Calculated properties

| compound | space group | theory | volume per atom [Å³ per atom] | experiment |
|---|---|---|---|---|
| tetragonal CsPbBr₃ (cesium lead bromide) | No. 140 | PET-OMAD-S (machine-learned potential) | 39.1 | CsPbBr3 (Pnma): volume = 39.83 Å³/atom (diffraction) |